## WYB$_{4}$ (space group #55), gap: HSE06, wavelength: 285, thickness: 500
an independent-particle absorption spectrum (r2SCAN, shifted to HSE06's gap) results
computed offset of the absorption edge above E$_{g}$: 0.17 eV
index of refraction at 285 nm: 2.73
birefringence Δn at 285 nm: 0.159

## tantalum mononitride (space group #109)
r²SCAN results
enthalpy of formation: -1.30 eV per atom
lab value: TaN (hexagonal): formation enthalpy -252.5 kJ/mol, or -1.308 eV/atom

## CuLi$_{2}$As (space group #216)
r²SCAN results
enthalpy of formation: -0.54 eV per atom

## copper iron sulfide (space group #122)
HSE06 results
computed VBM–CBM gap: 1.58 eV
lab value: band gap 0.53 eV